Crystal; Space group; Theory; Remark; Volume [Å³/atom]; observed
Pb4SnSeTe4; I4mm; HSE06; -; 33; -
ordered Mg1.5Zn0.5BiSbN4; #1; MACE-MPA-0+D3(BJ) (machine-learned potential); doubtful: it relaxed to a cell whose proportions differ from the given one's by over 8%; 15; -
SrCu2Se2; #164; PBEsol; -; 20; -
ordered Cd0.8Zn0.2S0.8Te0.2; #160; r2SCAN+D3(BJ); -; 26; -
BaNiSi; #129; PBEsol; -; 26; -
CdZn3Se2Te2; Cm; r²SCAN; -; 27; -
ScPd7As2; #139; PBEsol; -; 16; -
TiNiAl6; #5; EAM (force field); -; 16; -
C15 TiCo2; Fd-3m; r²SCAN; doubtful; 12; volume 12.55 Å³/atom (diffraction)
WTi2VC4; #12; PET-OMAD-S (machine-learned potential); -; 10; -
Ba4RhAs; #2; PBEsol; -; 47; -
Fe4Al3; I4/mmm; r²SCAN; -; 13; -
La3Y5Bi4As2Te2; Cm; r²SCAN; -; 31; -
PtN2; Pa-3; PET-OMAD-S (machine-learned potential); -; 9; -
Cu4SnSiS6; Cm; HSE12; -; 19; -
ordered Cd0.25Hg0.75S; #221; WC; -; 20; -
Ti5Co4Cu; P4/mmm; PBEsol; -; 13; -
Ag2Cu4AsPS8; #6; PBEsol; -; 18; -
MgTaCu4; F-43m; r²SCAN; -; 14; -
Fr3Cu2AgSb2; #12; PBEsol; -; 35; -
ordered BeGe0.5Si0.5As1.5P0.5; #1; r²SCAN; -; 19; -
Gd2S3-type scandia; -; r²SCAN; -; 10; Sc2O3 (Ia-3): volume 11.89 Å³/atom (296 K, diffraction)
La3Rh2Ga3; #189; HSE06; -; 23; -
PtTeSe4; #2; r2SCAN+D3(BJ); -; 25; -
ordered Cu2ZnSi0.5Ge0.5Se3Te; #6; PBEsol; -; 22; -
Al6P5As; #5; r²SCAN; -; 21; -
ordered Ba0.5Sr0.5MgBi2; #107; PBEsol; -; 32; -
KCaAs; #129; HSE06; -; 34; -
Mg2Rh3Ge2; #166; r²SCAN; -; 16; -
CaCuBi; P63mc; PBEsol; -; 23; -
Co4W2Si3Ge; Amm2; SevenNet-l3i5 (machine-learned potential); -; 13; -
ordered GeS0.5Se0.25Te0.25; #160; r²SCAN; -; 23; -